Calculated properties

At the r2SCAN level, a substitutional Sb impurity at the Sn site in Mg₃CdSn₂O₈ [C2/m] (1-in-4 replacement) (remark: doubtful) shows a substitution energy of 2.15 eV.

According to PBEsol, NaLiV2S4 [P-3m1] has a volume of 14.9 Å³/atom.

At the r2SCAN level, a neutral Sr-on-Bi antisite defect (4-fold site) in SrPd₂Bi₂ [P-1] (30 atoms per supercell) shows a density of states within about 0.4 eV of the Fermi level of 0.442 states/eV per atom.

At the PBEsol level, a neutral Nb-on-Ir antisite defect in TaNb₅Ir₂ [P-4m2] (vs. pure elements, 32 atoms/cell) shows a formation energy of 1.90 eV.

According to HSE06, Sc₃Fe₄Ge₂Si₂ [Immm] (remark: not the ground state; doubtful) has a formation energy of -0.54 eV/atom.

According to r2SCAN+SOC, a substitutional Au impurity at the Pd site in Sr₂Pd [I4/mmm] (1-in-9 replacement) (remark: doubtful: it includes the strain energy of another functional's geometry) has a substitution energy of -0.45 eV.

At the HSE06 level, a substitutional Cd impurity at the Hg site in Ag₂HgSnSe₂Te₂ [Fmm2] (1-in-4 replacement) (remark: doubtful: the average over energy may be far from the value at the Fermi level itself, and can even change the other way) shows a density of states within about 0.4 eV of the Fermi level of 0.051 states/eV per atom.

At the HSE06 level, a substitutional Ag impurity at the Sc site in delafossite ScCuO₂ [R-3m] (14.3% Ag-doped) shows a calculated widest gap near the Fermi level of 3.104 eV, a calculated gap between filled and empty levels of 0.480 eV, a net spin moment of the cell of 2 μB and a largest spin moment on one atom of 0.506 μB. Experimentally, undoped ScCuO2 (3-layer polytype, R-3m) has an optical gap of 3.88 eV (powder, UV-vis absorption spectra).